Calculated properties

formula, space group, system, theory, remark, result, experimental value
B2 MgAg, No. 221, at p = 2.5 GPa, LDA, -, D(E) averaged from about 0.2 eV below to about 0.2 eV above E_F 0.264 states/eV per atom; mean Fermi speed 12.89 10⁵ m/s, -
orthorhombic AlCu₃, No. 47, -, PBE, -, D(E) averaged from about 0.2 eV below to about 0.2 eV above E_F 0.283 states/eV per atom; mean Fermi speed 10.14 10⁵ m/s, -
hexagonal TaAs, No. 187, -, rev-vdW-DF2, -, "D(E) averaged from about 0.2 eV below to about 0.2 eV above E_F 0.145 states/eV per atom; direction-averaged Drude plasma frequency 1.805 eV; c-axis Drude plasma frequency 2.241 eV; bulk resistivity × MFP, directional mean 65.22 10⁻¹⁶ Ω m²; ρ_0λ within the basal plane 80.42 10⁻¹⁶ Ω m²; ρλ product along [001] 47.32 10⁻¹⁶ Ω m²", -
B2 ScCu, -, -, r2SCAN, -, "D(E) averaged from about 0.2 eV below to about 0.2 eV above E_F 0.651 states/eV per atom; mean Fermi speed 5.263 10⁵ m/s; direction-averaged Drude plasma frequency 5.539 eV; bulk resistivity × MFP, directional mean 9.320 10⁻¹⁶ Ω m²", -
cubic ScZnSb, No. 216, -, LDA (VWN), -, D(E) averaged from about 0.2 eV below to about 0.2 eV above E_F 0.739 states/eV per atom; mean Fermi speed 4.788 10⁵ m/s, -
3R-CaSi₂, No. 166, at p = 4 GPa, optB88-vdW, -, "D(E) averaged from about 0.2 eV below to about 0.2 eV above E_F 0.208 states/eV per atom; mean Fermi speed 4.132 10⁵ m/s; direction-averaged Drude plasma frequency 2.281 eV; c-axis Drude plasma frequency 2.831 eV; bulk resistivity × MFP, directional mean 48.51 10⁻¹⁶ Ω m²; ρ_0λ within the basal plane 56.74 10⁻¹⁶ Ω m²", -
cubic LaZn, No. 221, -, WC, -, D(E) averaged from about 0.2 eV below to about 0.2 eV above E_F 0.957 states/eV per atom; mean Fermi speed 4.637 10⁵ m/s, -
hexagonal IrAl₃, No. 194, -3% isotropic strain within the (0001) plane, WC, -, D(E) averaged from about 0.2 eV below to about 0.2 eV above E_F 0.235 states/eV per atom, -
Ge2SiC, P-4m2, -, LDA, -, D(E) averaged from about 0.2 eV below to about 0.2 eV above E_F 0.061 states/eV per atom, -
trigonal Hf₂NbC₂N, No. 156, in the unit cell of Hf₂ZrC₂N, PBE, -, D(E) averaged from about 0.2 eV below to about 0.2 eV above E_F 0.273 states/eV per atom, -
hcp Mg, No. 194, -1.5% isotropic strain within the (0001) plane, PBEsol, -, "D(E) averaged from about 0.2 eV below to about 0.2 eV above E_F 0.419 states/eV per atom; mean Fermi speed 9.463 10⁵ m/s; direction-averaged Drude plasma frequency 7.761 eV; in-plane Drude plasma frequency 7.404 eV; c-axis Drude plasma frequency 8.431 eV; bulk resistivity × MFP, directional mean 9.464 10⁻¹⁶ Ω m²", -
tetragonal MoRuCo₂, No. 123, in the unit cell of TaRuCo₂, PBEsol, -, D(E) averaged from about 0.2 eV below to about 0.2 eV above E_F 0.984 states/eV per atom; mean Fermi speed 2.927 10⁵ m/s; max. atomic spin moment m_s 0.000 Bohr magnetons; direction-averaged Drude plasma frequency 4.900 eV; in-plane Drude plasma frequency 4.524 eV; c-axis Drude plasma frequency 5.575 eV, -
HfZrC2, I41/amd, -, PW91, -, D(E) averaged from about 0.2 eV below to about 0.2 eV above E_F 0.140 states/eV per atom, -
cubic TaWNb₂, No. 216, -, PBE, -, D(E) averaged from about 0.2 eV below to about 0.2 eV above E_F 1.092 states/eV per atom; mean Fermi speed 5.924 10⁵ m/s, -
TaNbRu2, P4/mmm, -, r²SCAN+rVV10, -, D(E) averaged from about 0.2 eV below to about 0.2 eV above E_F 0.818 states/eV per atom; mean Fermi speed 4.083 10⁵ m/s, -
tetragonal NiCuAl₂, No. 123, -, PBE, -, D(E) averaged from about 0.2 eV below to about 0.2 eV above E_F 0.231 states/eV per atom; mean Fermi speed 8.682 10⁵ m/s, -
tetragonal ZrH₂, -, at p = 16 GPa, r2SCAN, -, "D(E) averaged from about 0.2 eV below to about 0.2 eV above E_F 0.156 states/eV per atom; mean Fermi speed 5.333 10⁵ m/s; direction-averaged Drude plasma frequency 4.096 eV; in-plane Drude plasma frequency 4.072 eV; c-axis Drude plasma frequency 4.145 eV; bulk resistivity × MFP, directional mean 18.88 10⁻¹⁶ Ω m²", -
C15 ZrZn₂, No. 227, uniaxial strain ∥ [001]: -1%, PBE, -, D(E) averaged from about 0.2 eV below to about 0.2 eV above E_F 1.229 states/eV per atom, -
θ-TaN, -, "+4.5% [0001] uniaxial strain, lateral dimensions fixed", PBE, -, D(E) averaged from about 0.2 eV below to about 0.2 eV above E_F 0.035 states/eV per atom; E_strained − E_unstrained 50.39 meV per atom; uniaxial tensile stress (negative in compression) 31.61 GPa, -
rock-salt LaSb, Fm-3m, -2% biaxial strain in the (001) plane, r2SCAN, doubtful, D(E) averaged from about 0.2 eV below to about 0.2 eV above E_F 0.085 states/eV per atom, -
trigonal MoTa₂C₃, No. 164, -, rev-vdW-DF2, -, D(E) averaged from about 0.2 eV below to about 0.2 eV above E_F 0.402 states/eV per atom, -
cubic Nb₃Sb, No. 223, "-3.6% [001] uniaxial strain, lateral dimensions fixed", PBEsol, doubtful, D(E) averaged from about 0.2 eV below to about 0.2 eV above E_F 0.463 states/eV per atom, -
Hf2CB, R-3m, on the lattice of Hf2CN, PBEsol, -, "D(E) averaged from about 0.2 eV below to about 0.2 eV above E_F 0.376 states/eV per atom; mean Fermi speed 6.308 10⁵ m/s; direction-averaged Drude plasma frequency 6.271 eV; in-plane Drude plasma frequency 6.589 eV; c-axis Drude plasma frequency 5.582 eV; bulk resistivity × MFP, directional mean 8.780 10⁻¹⁶ Ω m²", -
L12 Zr₃Al, -, -, PBE, -, D(E) averaged from about 0.2 eV below to about 0.2 eV above E_F 0.753 states/eV per atom; mean Fermi speed 3.210 10⁵ m/s, -
Ge, -, at p = 2 GPa, LDA, -, D(E) averaged from about 0.2 eV below to about 0.2 eV above E_F 0.016 states/eV per atom, -
cubic TaNb, No. 221, -, r2SCAN, -, D(E) averaged from about 0.2 eV below to about 0.2 eV above E_F 1.409 states/eV per atom; mean Fermi speed 5.561 10⁵ m/s; G_VRH 47.85 GPa; modulus of elasticity (Hill average) 132.4 GPa; C11 265.4 GPa; C12 151.5 GPa, -
Cu3Au-type PtCu₃, -, -, PBE+SOC, -, D(E) averaged from about 0.2 eV below to about 0.2 eV above E_F 0.468 states/eV per atom, -
D022 TiAl₃, -, -, r2SCAN, -, "D(E) averaged from about 0.2 eV below to about 0.2 eV above E_F 0.403 states/eV per atom; mean Fermi speed 5.004 10⁵ m/s; direction-averaged Drude plasma frequency 4.412 eV; in-plane Drude plasma frequency 4.551 eV; c-axis Drude plasma frequency 4.121 eV; bulk resistivity × MFP, directional mean 14.41 10⁻¹⁶ Ω m²", -
cubic W₃Ag, No. 221, -, PBEsol, -, D(E) averaged from about 0.2 eV below to about 0.2 eV above E_F 0.553 states/eV per atom; mean Fermi speed 6.330 10⁵ m/s, -
cubic Ta, No. 229, "+1.5% biaxial strain in (001), no Poisson relaxation", PBE, -, "D(E) averaged from about 0.2 eV below to about 0.2 eV above E_F 1.399 states/eV per atom; mean Fermi speed 5.653 10⁵ m/s; direction-averaged Drude plasma frequency 8.431 eV; in-plane Drude plasma frequency 8.375 eV; c-axis Drude plasma frequency 8.541 eV; bulk resistivity × MFP, directional mean 4.428 10⁻¹⁶ Ω m²", "unstrained Ta (Im-3m): plasma energy = 7.2 eV (295 K, Drude fit), plasma energy = 6.2 eV"
Hf2TiCN2, P3m1, -, PBEsol, -, D(E) averaged from about 0.2 eV below to about 0.2 eV above E_F 0.299 states/eV per atom; G_VRH 182.1 GPa; modulus of elasticity (Hill average) 444.5 GPa; C11 496.6 GPa; C12 131.6 GPa; C13 162.8 GPa, -
tetragonal NbIrCo₂, No. 123, -, PBEsol, -, D(E) averaged from about 0.2 eV below to about 0.2 eV above E_F 0.824 states/eV per atom; mean Fermi speed 3.210 10⁵ m/s; G_VRH 160.3 GPa; modulus of elasticity (Hill average) 405.8 GPa; C11 448.1 GPa; C12 240.1 GPa, -